At the r²SCAN-L level, L12 TiPd3 (#221) (biaxially strained by +1% in the (001) plane) shows a density of states within about 0.2 eV of the Fermi level of 0.649 states/eV per atom, a mean Fermi velocity of 1.985 10⁵ m/s, an energy relative to the unstrained cell of 2.266 meV/atom and a mean in-plane stress, positive in tension of 2.335 GPa.
According to DFT (LDA), rubidium tin bromide (#167) has a formation energy of -1.56 eV per atom.
When unstrained MoSe2 (P63/mmc) is measured, the smallest direct gap is 1.47 eV (single crystal, optical absorption). At the r²SCAN0 level, 3R-molybdenum diselenide (#160) (ε_[0001] = -2.4%, uniaxial) shows a computed smallest direct gap of 2.620 eV.
According to DFT-PBEsol, La2Pb2SO3Cl2 (#6) (remark: doubtful) has a hole mass (harmonic mean over directions) of 4.545 m_e.
At the DFT-PBEsol level, ordered CdS0.25Se0.5Te0.25 (#121) (remark: doubtful) shows a mean electronic relative permittivity of 8.068, a mean lattice thermal conductivity at 300 K of 5.263 W/(m K), a lattice thermal conductivity across the c axis at 300 K of 5.287 W/(m K), a lattice thermal conductivity along the c axis at 300 K of 5.216 W/(m K), a mean lattice thermal conductivity at 300 K with a single isotope of each element of 5.336 W/(m K) and a long-wavelength refractive index (mean over directions) of 2.840.
According to DFT-PBEsol, CuAu2Zn (#123) (remark: without LO-TO splitting) has a highest zone-center phonon frequency of 185 cm⁻¹.
At the SevenNet-0 (machine-learned potential) level, CaBiO3 (#146) (remark: without LO-TO splitting) shows a highest zone-center phonon frequency of 535 cm⁻¹.
At the HLE17 level, BaSnTe2 (#166) shows a mean electron effective mass of 0.29 electron masses.
At the SevenNet-0 (machine-learned potential) level, AgAcPH (P4/nmm) shows a shear modulus (Hill average) of 29.60 GPa, a Young's modulus (Hill average) of 79.01 GPa, an elastic constant C11 of 139.6 GPa, an elastic constant C12 of 70.45 GPa, an elastic constant C13 of 72.05 GPa and an elastic constant C33 of 72.55 GPa.
At the OFR2 level, CaGa2Sb2O7 (R32) (remark: doubtful) shows a hole mass (harmonic mean over directions) of 2.500 m_e.
At the DFT (LDA) level, ScSbS2 (#1) shows a hole mass (harmonic mean over directions) of 0.369 m_e.
At the SevenNet-0 (machine-learned potential) level, Mg2Cd3Se3Te2 (R3m) shows a bulk modulus of 40 GPa.